Simulation summary

Crystal; Symmetry; Case; experiment; Theory; Remark; Result
scandium arsenide (ScAs); -; (001) surface slab, ~14 Å thick, outermost Sc replaced by Lu; -; r2SCAN+SOC; -; density of states within about 0.2 eV of the Fermi energy 0.103 states/eV per atom
Ta4CoSi; P4/mcc; neutral Ta vacancy, 24-atom cell; -; DFT (LDA); -; density of states within about 0.4 eV of the Fermi energy 0.819 states/eV per atom
LiLa2FeO6; R-3; Lu substituting for La, 12.5% Lu; -; hybrid DFT (HSE06); not the ground state; "unit-cell edge length a 5.447 angstrom; cell parameter along the c axis 13.02 angstrom; average bond length at the dopant site (9 nearest neighbors) 2.555 angstrom; per-atom volume change ΔV/V_0 -0.270 %"
Mg2ZrO4(0 1 0) slab; C2/m, #12; film thickness 5.0 Å; -; hybrid DFT (HSE06); -; theoretical E_g^dir 2.186 eV
ScCo4Au; F-43m, #216; -; -; DFT-PBEsol; -; "density of states within about 0.4 eV of the Fermi energy 1.235 states/eV per atom; spin polarization around the Fermi energy -71.43 %; maximum local spin moment 1.472 μB"
YPt5As; P4/mmm, #123; arsenic-site phosphorus, substituted fraction x = 1/4; -; DFT-PBEsol; -; density of states within about 0.4 eV of the Fermi energy 0.255 states/eV per atom
Sr2RuGa; R3m, #160; gallium-site aluminum, Al doping level: 25%; -; hybrid DFT (HSE06); -; density of states within about 0.4 eV of the Fermi energy 0.561 states/eV per atom
TaO2I; Cmcm, #63; two-dimensional structure, 2-layer stack; -; rev-vdW-DF2; -; electron band mass 0.30 mₑ
Nb4Mn4Ru4AlGa3; P-43m, #215; -; -; MACE-MPA-0 (machine-learned potential); -; "polycrystalline transverse sound velocity 3.440 km/s; Debye temperature derived from elastic moduli 468.4 K"
Cu3SbS4; P-43m, #215; copper-site platinum, substituted fraction x = 1/12; -; vdW-DF2; -; density of states within about 0.4 eV of the Fermi energy 0.398 states/eV per atom
ordered PbSe0.5Te0.5(1 0 0) slab; I41/amd, #141; film thickness 12.6 Å; bulk PbSe0.5Te0.5 (alloy, Fm-3m): band gap 0.3 eV (300 K, optical gap); hybrid DFT (HSE06); -; theoretical band gap 1.4 eV
HgCd2SSe2; P1, #1; -; -; DFT (r2SCAN); -; bulk modulus K 54 GPa
ordered Mg0.5Zn0.5S(0 0 1) slab; Pnma, #62; film thickness 13.7 Å; -; DFT-PBEsol; -; ionization potential 5.9 eV
1T-SnSSe; -; -; SnSSe (alloy, P-3m1): band gap 1.59 eV (nanostructure, diffuse reflectance); r2SCAN+D3(BJ); -; theoretical band gap 1.2 eV
Ti2TaZn6(10-10) slab; P6/mmm, #191; film thickness 12.6 Å; -; PBEsol+DMFT; -; "largest lasting magnetic moment of any d shell in the paramagnetic regime 0.636 μB; largest equal-time local magnetic moment of any d shell 1.826 μB; quasiparticle mass enhancement 1.389"
Hf3Zr6N; Cmc21, #36; nitrogen-site fluorine, substituted fraction x = 1/4; -; rev-vdW-DF2; -; density of states within about 0.4 eV of the Fermi energy 0.850 states/eV per atom
Cd2ZnS2Se; Cm, #8; zinc-site gallium, substituted fraction x = 1/5; -; DFT (r2SCAN); -; "unit-cell edge length a 7.169 angstrom; b-axis lattice constant 12.29 angstrom; cell parameter along the c axis 4.115 angstrom; average bond length at the dopant site (4 nearest neighbors) 2.455 angstrom; per-atom volume change ΔV/V_0 1.391 %"
Sr5Ge2Sb; Fmmm, #69; neutral strontium vacancy defect (14-fold site), 32-atom supercell; -; hybrid DFT (HSE06); -; density of states within about 0.4 eV of the Fermi energy 0.249 states/eV per atom
Ba4SrZn5; P4/mmm; (110) surface, 8.4 Å film; -; HSE12s; -; density of states within about 0.2 eV of the Fermi energy 0.816 states/eV per atom
TaRh2; -; (001) film, about 12 Å thick; -; hybrid DFT (HSE06); -; workfunction 4.1 eV
silver gallium telluride (AgGaTe2); R3m, #160; (11-20) face, film thickness 11.1 Å; -; hybrid DFT (HSE06); -; ionization potential 5.3 eV
Mg6SiO8; Fm-3m, #225; neutral oxygen vacancy defect (6-fold site), 60 atoms per supercell, pure elements as reference; -; DFT (LDA); doubtful: it includes the strain energy of another functional's geometry; defect formation enthalpy ΔH_f 7.6 eV
YIrGa; Pnma; Ti substituting for Y, 1 in 8; -; hybrid DFT (HSE06); -; substitution energy E_sub 0.9 eV
Ti3C2O; C2/m, #12; neutral titanium vacancy defect (site 2 of 2), 36-atom supercell; -; r2SCAN+D3(BJ); -; density of states within about 0.4 eV of the Fermi energy 0.282 states/eV per atom